First-principles data

Cs1 F6 K1 Si1 in No. 216 by SevenNet-l3i5 (machine-learned potential) → elastic Debye temperature 157.9 K
Nb3WMo2 in Cmmm, (100) surface, 9.0 Å film by HSE06 → density of states within about 0.2 eV of the Fermi level 0.685 states/eV per atom
Al4 As1 P3 in No. 38, point defect V_P× (site 1 of 4), 32-atom cell, from the pure elements by PBEsol (remark: doubtful) → defect formation energy 4.10 eV
Ge1 La1 Ta1 in No. 129, point defect Si_Ge, 1 in 8 by PET-MAD-S 1.6 (machine-learned potential) → substitution energy 0.06 eV
Nb5 Ru3(110) surface in No. 123, 4.5 Å film by r2SCAN+SOC → work function 4.25 eV
LiPoO2Br in P21/m, (010) surface, 8.2 Å film by r2SCAN → surface energy 0.41 J/m²
Nb2Cu in P4/nmm by HSE06 (remark: doubtful: it includes the strain energy of another functional's geometry) → energy of formation 0.06 eV per atom
Ti2NbGe in P21/m by PET-MAD-S 1.6 (machine-learned potential) → volume 16.3 Å³ per atom
Cd2 Hg1 Mg2 Te5 in No. 5, point defect Hg_Cd×, 30-atom cell, from the pure elements by LDA (remark: doubtful: it includes the strain energy of another functional's geometry) → defect formation energy 0.48 eV
C2 In1 S1 Zr4(11-20) surface in No. 187, 5.0 Å film by SevenNet-0 (machine-learned potential) → surface energy 1.68 J/m²
Ba1 O6 Sc2 Sr2 in No. 139 by SevenNet-l3i5 (machine-learned potential) → bulk modulus 96 GPa
Br1 I1 Mg2 Se1 in No. 12 by r2SCAN+D3(BJ) → shear modulus (Hill average) 13.11 GPa, Young's modulus (Hill average) 33.71 GPa, energy of mixing from Mg2SeI2 and Mg2SeBr2 in the P-3m1 structure -0.521 meV/atom, Poisson's ratio (Hill average) 0.286
wolframite-type MgWO₄ in No. 13, point defect Cu_Mg, 25% Cu by mTASK → net spin moment of the cell 1 μB, largest spin moment on one atom 0.733 μB
Bi2 Pb1 S4 in No. 166, two-dimensional (2D) nanosheet, 1 layer by BEEF-vdW → cleavage energy 0.19 J/m²
Cr5 Se8 Tl1 in No. 12, point defect Se_Cr× (site 1 of 3), 28-atom cell by HSE06 → theoretical widest gap near the Fermi level 0.356 eV, theoretical gap between filled and empty levels 0.000 eV, net spin moment of the cell 28 μB, largest spin moment on one atom 3.292 μB
Ru6 Sc5 Zr1 in No. 71 by r2SCAN → volume 16.4 Å³ per atom
Zn2CuGaS4 in I-42m by PBEsol → volume 18.8 Å³ per atom [experiment: volume = 19.03 Å³/atom (299 K, diffraction)]
C3 Ge3 Si4 Sn2 in No. 6, point defect Si_Sn× (next to 1 C), 24-atom cell, from the pure elements by r2SCAN+rVV10 → defect formation energy -0.84 eV
In1 S1 Sb1 in No. 12, two-dimensional (2D) nanosheet, 1 layer by r2SCAN+D3(BJ) → mean distance to the nearest neighbour 2.621 Å, height between the outermost atoms 3.150 Å, lattice constant a 3.995 Å, lattice constant b 7.865 Å
Bi2 O5 Sr2 in No. 11, point defect Zn_Bi (site 2 of 2), 1 in 8 by PBEsol → net spin moment of the cell 0.995 μB, largest spin moment on one atom 0.291 μB
O3 V2 in No. 12 by PBEsol+DMFT → largest lasting moment of a d shell in the paramagnet 1.316 μB, largest instantaneous moment of a d shell 1.936 μB, mass enhancement of the quasiparticles 3.714
In2 Se1 Te1 in No. 166 by PBEsol → density of states within about 0.4 eV of the Fermi level 0.464 states/eV per atom
Sb6S2Se2Te5 in C2/m by r2SCAN+D3(BJ) → theoretical smallest direct gap 0.496 eV
Cr3Si-type V₃Ni by SOGGA → volume 12.2 Å³ per atom